{"formula": "Ga2SiO5", "sg": "Pnma", "xc": "DFT (r2SCAN)", "density [g/cm³]": 4.57, "energy above competing phases [meV/atom]": 18, "cohesive energy [eV/atom]": 5.49}
{"formula": "cubic AlF3", "sg": "I4_132", "xc": "r2SCAN+rVV10", "lowest optical vibration at Γ [cm⁻¹]": 94, "highest vibration at Γ, with the longitudinal shift [cm⁻¹]": 728}
{"formula": "wurtzite-stannite Cu2ZnSiSe4", "xc": "DFT (r2SCAN)", "volume [Å³/atom]": 21.1}
{"formula": "orthorhombic ReO2", "sg": "Pbcn", "xc": "DFT (r2SCAN)", "volume [Å³/atom]": 10.4, "expt.": "volume 10.41 Å³/atom (diffraction)"}
{"formula": "trigonal PoO2", "sg": "P-3m1", "xc": "r2SCAN+D4", "density [g/cm³]": 8.38, "energy above competing phases [meV/atom]": 369, "expt.": "PoO2 (cubic, Fm-3m): density 8.9 g/cm³ (298 K)"}
{"formula": "orthorhombic SrPtGe", "sg": "Pnma", "case": "compare: structure", "xc": "DFT (PBE)", "volume in PBE [Å³ per atom]": 22.06, "formation energy in PBE [eV per atom]": -0.789}
{"formula": "tetragonal Ag2PbI4", "sg": "I422", "xc": "DFT (r2SCAN)", "net moment [μB/atom]": 0.00}
{"formula": "tetragonal YbRu2SiP", "sg": "I4mm", "xc": "DFT (r2SCAN)", "volume [Å³/atom]": 15.9}
{"formula": "tetragonal CsKCl2", "sg": "P4/mmm", "xc": "hybrid DFT (HSE06)", "theoretical least direct gap [eV]": 6.65}
{"formula": "α-CaAlF5", "sg": "C2/c", "xc": "r2SCAN, of the electrons alone, at long wavelengths", "birefringence": 0.005, "refractive index": 1.401}
{"formula": "TlSbSeS", "sg": "F-43m", "xc": "DFT (PBE)", "theoretical least direct gap [eV]": 0.10}
{"formula": "hexagonal CaIr3B4", "sg": "P6_3/m", "xc": "DFT (PBEsol)", "net moment [μB/atom]": 0.00}
{"formula": "hexagonal Cd(OH)Br", "sg": "P6_3mc", "xc": "DFT (r2SCAN)", "volume [Å³/atom]": 16.4}
{"formula": "tetragonal KCuIn2S4", "sg": "I-4", "xc": "DFT (r2SCAN)", "theoretical least direct gap [eV]": 0.68}
{"formula": "orthorhombic SrMg2Se3", "sg": "Cmc2_1", "xc": "hybrid DFT (HSE06)", "theoretical band gap [eV]": 3.27}
{"formula": "Mo3Si4", "sg": "I4/mmm", "xc": "r2SCAN+rVV10", "net moment [μB/atom]": 0.00}
{"formula": "hexagonal NaCa3N", "sg": "P6_3/mmc", "xc": "DFT (r2SCAN)", "phonon-limited resistivity at 300 K along the best direction [μΩ cm]": 6.86, "ratio of the highest to the lowest resistivity by direction": 3.50, "phonon-limited resistivity at 77 K by Ziman's formula in r2SCAN [μΩ cm]": 2.15, "rise of the phonon-limited resistivity with temperature at 300 K in r2SCAN [% per K]": 0.37, "Drude lifetime of the electrons at 300 K in r2SCAN [fs]": 32.6, "plasma energy in r2SCAN [eV]": 3.38}
{"formula": "cubic RbK2As", "sg": "Fm-3m", "case": "temperature: 600, doping: 21", "xc": "a relaxation time of 10 fs in r2SCAN", "peak power factor with electrons at 600 K for 10 fs [μW/(cm K²)]": 4.6, "peak power factor with holes at 600 K for 10 fs [μW/(cm K²)]": 71.7}
{"formula": "NbSbSeS", "sg": "P3m1", "xc": "DFT (LDA)", "net moment [μB/atom]": 0.00}
{"formula": "orthorhombic YP2O6F", "sg": "I2_12_12_1", "xc": "hybrid DFT (HSE06)", "theoretical least direct gap [eV]": 7.41}
{"formula": "rhombohedral HfNCl", "sg": "R-3m", "xc": "r2SCAN+rVV10", "static permittivity": 10.4}
{"formula": "cubic NaLuRuH6", "sg": "F-43m", "xc": "DFT (r2SCAN)", "net moment [μB/atom]": 0.00}
{"formula": "monoclinic SrSbH", "sg": "P2_1/m", "xc": "r2SCAN+rVV10", "field gradient Vzz at Sb [10²¹ V/m²]": -45.92, "asymmetry η of the gradient at Sb": 0.13, "frequency of ¹²¹Sb's highest NQR line [MHz]": 180.2}
{"formula": "rhombohedral La3O4Br", "sg": "R-3m", "xc": "hybrid DFT (HSE06)", "theoretical least direct gap [eV]": 5.04}
{"formula": "orthorhombic Zn2PoO3Cl2", "sg": "Pnma", "xc": "hybrid DFT (HSE06)", "theoretical band gap [eV]": 4.31}
{"formula": "Sr2ZnGaS", "sg": "R3m", "xc": "the learned potential PET-MAD, at its own relaxed structure and not DFT's", "volume in a learned potential, at its own relaxed structure [Å³ per atom]": 26.37, "formation energy in a learned potential, at its own relaxed structures [eV per atom]": -1.201, "energy above rivals in a learned potential, at its own relaxed structures [meV per atom]": 58}
{"formula": "Ni3Tl2Se2", "sg": "R-3m", "xc": "DFT (r2SCAN)", "volume [Å³/atom]": 18.7}
{"formula": "tetragonal Li4Zn3Ge", "sg": "P-4m2", "xc": "r2SCAN, for the best-conducting or the mean polarisation", "remark": "above a zero of ε1 at 2.18 eV that is too damped to count", "energy of the lowest plasmon for the best-conducting or the mean polarisation [eV]": 12.85}
{"formula": "Sc2SnC MAX phase", "xc": "DFT (r2SCAN)", "phonon-limited resistivity at 300 K along the best direction in r2SCAN [μΩ cm]": 24.76, "ratio of the highest to the lowest resistivity by direction in r2SCAN": 10.05, "phonon-limited resistivity at 77 K by Ziman's formula [μΩ cm]": 6.91, "rise of the phonon-limited resistivity with temperature at 300 K in r2SCAN [% per K]": 0.36, "Drude lifetime of the electrons at 300 K in r2SCAN [fs]": 6.3, "plasma energy in r2SCAN [eV]": 4.68}
{"formula": "hexagonal ScI3", "sg": "P6_3/mcm", "xc": "hybrid DFT (HSE06)", "theoretical band gap [eV]": 2.09}
{"formula": "SnS", "sg": "P21/m", "xc": "DFT (r2SCAN)", "electronic permittivity by r2SCAN": 15.90, "expt.": "SnS (Pnma): electronic permittivity 14 (single crystal, along c, 300 K, oscillator fit to polarised far-infrared reflectivity)"}
{"formula": "triclinic Na2Sr2Ti4VSi2O16(PO4)", "sg": "P1", "xc": "DFT (r2SCAN)", "energy of formation [eV/atom]": -3.06}